First-principles data

Calculations on TbPO4 (I41/amd) with rev-vdW-DF2 yield an elastic tensor component C33 of 360 GPa, an elastic tensor component C44 of 71.5 GPa and an elastic tensor component C66 of 15.6 GPa.

In experiments on TiC (Fm-3m), the C44 is 175 GPa (cubic, single crystal, 298 K). With HSEsol, we obtain for rocksalt titanium monocarbide (No. 225) an elastic tensor component C33 of 587 GPa, an elastic tensor component C44 of 208 GPa and an elastic tensor component C66 of 208 GPa.

When Sb (R-3m) is measured, the C33 is 42.7 GPa (trigonal, single crystal, 298 K, adiabatic), the C44 is 39.6 GPa (trigonal, single crystal, 298 K) and the C66 is 34.2 GPa (single crystal, 298 K). With LAK, we obtain for rhombohedral antimony (No. 166) (remark: it relaxed far from the starting structure) an elastic tensor component C33 of 8.8 GPa, an elastic tensor component C44 of 9.1 GPa and an elastic tensor component C66 of 19.9 GPa.

Calculations on monoclinic zinc tungstate with optB86b-vdW yield an elastic tensor component C33 of 281 GPa, an elastic tensor component C44 of 66.5 GPa and an elastic tensor component C66 of 27.2 GPa.

With AM05, we obtain for thenardite-type cadmium orthosilicate an elastic tensor component C33 of 269 GPa, an elastic tensor component C44 of 23.2 GPa and an elastic tensor component C66 of 37.5 GPa.

Experiment gives Bi2Te3 (R-3m) a C33 of 47.7 GPa (280 K, ultrasound), a C44 of 27.38 GPa (single crystal, 300 K, sound velocity) and a C66 of 23.35 GPa (single crystal, 300 K, sound velocity). Calculations on rhombohedral bismuth(III) telluride with r²SCAN0 yield an elastic tensor component C33 of 17.6 GPa, an elastic tensor component C44 of 7.7 GPa and an elastic tensor component C66 of 24.2 GPa.

Experiment gives Pt (Fm-3m) a C44 of 76.5 GPa (fcc). With RPBE, we obtain for Pt (platinum) an elastic tensor component C33 of 284 GPa, an elastic tensor component C44 of 52.4 GPa and an elastic tensor component C66 of 52.4 GPa.

Calculations on C15 Al₂Ca with revPBE yield an elastic tensor component C33 of 106 GPa, an elastic tensor component C44 of 38.3 GPa and an elastic tensor component C66 of 38.3 GPa.

Experiment gives FeCr2O4 (Fd-3m) a C44 of 116.7 GPa (chromite, single crystal, 298 K). Calculations on chromite (FeCr₂O₄) with r²SCAN0 yield an elastic tensor component C33 of 270 GPa, an elastic tensor component C44 of 97.1 GPa and an elastic tensor component C66 of 97.1 GPa.

When Hf (P63/mmc) is measured, the C33 is 196.9 GPa (hcp, single crystal, 298 K, contains 4.1 mass% Zr), the C44 is 55.7 GPa (single crystal, 300 K) and the C66 is 57.2 GPa (hcp, single crystal, 73 K, contains 4.1 mass% Zr). With BLYP, we obtain for hcp hafnium (No. 194) an elastic tensor component C33 of 178 GPa, an elastic tensor component C44 of 46.3 GPa and an elastic tensor component C66 of 50.0 GPa.

With HSEsol, we obtain for HoMnO3 (P63cm) an elastic tensor component C33 of 367 GPa, an elastic tensor component C44 of 110 GPa and an elastic tensor component C66 of 63.3 GPa.

In the lab, Cu (Fm-3m) shows a C44 of 75 GPa (single crystal, 300 K) and a C66 of 75.2 GPa (single crystal). Calculations on Cu (copper) with rev-vdW-DF2 yield an elastic tensor component C33 of 185 GPa, an elastic tensor component C44 of 79.8 GPa and an elastic tensor component C66 of 79.8 GPa.